First-principles data

crystal; space group; system; functional; remark; result; measured
Zn2SnCdO4; Imm2, orthorhombic; -; MACE-MPA-0+D3(BJ) (machine-learned potential); -; E_form -1.18 eV per atom; -
α-NiS; P63/mmc; -1.2% biaxial strain in the (0001) plane; DFT (LDA); -; softest optical mode frequency at q = 0 (negative if unstable) 115.7 1/cm; -
Nb2ZrPb3O9; Cmmm, orthorhombic; +1.6% biaxial strain in the (001) plane; DFT-PBEsol; -; average volume per atom 13.8 Å^3/atom; -
Fe; I4/mmm; -1.2% biaxial strain in the (110) plane; DFT-PBEsol; -; average volume per atom 10.2 Å^3/atom; unstrained Fe (Im-3m): volume = 11.64 Å³/atom (10 K, diffraction)
ReMoS4; -; 2D slab, on the lattice of MoReSe4; DFT-PBE; -; calculated VBM–CBM gap 0.00 eV; -
ZnMgLi4SiGeO8; Pm, monoclinic; at 6 GPa; r²SCAN+D3(BJ); -; average volume per atom 9.7 Å^3/atom; -
Na3LiS4; P-3m1; -1.2% biaxial strain in the (0001) plane; DFT-PBEsol; -; electron band mass 0.56 m_0; -
Ge2SiC; P3m1; at 16 GPa; DFT-PBE; -; average volume per atom 15.7 Å^3/atom; -
ordered Hf0.25Zr0.75O2; Immm, orthorhombic; -; SevenNet-l3i5 (machine-learned potential); -; average volume per atom 13.2 Å^3/atom; -
TiVSi2; P21/m, monoclinic; -; DFT-PBE; -; average volume per atom 14.1 Å^3/atom; -
nickeline (NiAs); -; -; DFT-PBE; -; D(E) averaged from about 0.2 eV below to about 0.2 eV above E_F 0.600 states/eV per atom; -
BiIn; P4/nmm, tetragonal; -; DFT-PBEsol; -; "D(E) averaged from about 0.4 eV below to about 0.4 eV above E_F 0.327 states/eV per atom; directionally averaged bare plasma frequency 4.041 eV; Drude plasma frequency for light polarized in the basal plane 4.370 eV; bare c-axis plasma frequency ω_p,c 3.283 eV; directionally averaged resistivity–mean free path product 28.04 10⁻¹⁶ Ω m²; product of resistivity and electron mean free path in the ab plane 25.32 10⁻¹⁶ Ω m²"; -
Sr2HfSnO6; P4/m; at 8 GPa; HSE06@PBE; -; calculated smallest direct gap 6.234 eV; -
RhRe; P4/mmm, tetragonal; +1% uniaxial strain along [110]; DFT-PBE; -; average volume per atom 14.4 Å^3/atom; -
P3Sb; Pm, monoclinic; -; DFT-PBEsol; -; softest optical mode frequency at q = 0 (negative if unstable) 94.69 1/cm; -
AlBN2; Pmc21, orthorhombic; +3% uniaxial strain along [100]; DFT (LDA); doubtful; electron band mass 0.69 m_0; -
Zr2SnSrO6; P4/mmm, tetragonal; -; MS2; -; calculated smallest direct gap 3.021 eV; -
V3Sr4O10; I4/mmm, tetragonal; +1% biaxial strain in the (001) plane; DFT-PBE; -; strain perpendicular to the (001) plane -0.789 %; -
ordered Hf0.5Zr0.5N; P-6m2, hexagonal; -1% uniaxial strain along [0001]; DFT-PBEsol; -; calculated VBM–CBM gap 0.00 eV; -
Au2Li7N3; R-3m, rhombohedral; -; MACE-MPA-0+D3(BJ) (machine-learned potential); without LO-TO splitting; highest-frequency Γ mode without LO–TO splitting 772 1/cm; -
AlTa; P-6m2, hexagonal; -; DFT (LDA); -; "D(E) averaged from about 0.2 eV below to about 0.2 eV above E_F 0.520 states/eV per atom; mean Fermi speed 5.638 10⁵ m/s"; -
wurtzite AlN; P63mc; -0.75% biaxial strain in the (0001) plane; PBE+D4; -; "E(ε) − E(0) 1.688 meV/atom; average of the two in-plane principal stresses (tension taken as positive) -3.540 GPa"; -
NaCl; -; -; DFT-r2SCAN; -; average volume per atom 21.9 Å^3/atom; volume = 22.43 Å³/atom (diffraction)
ZrSrO3; P4mm, tetragonal; -; DFT-PBE; -; average volume per atom 14.6 Å^3/atom; ZrSrO3 (Pnma): volume = 13.79 Å³/atom (diffraction)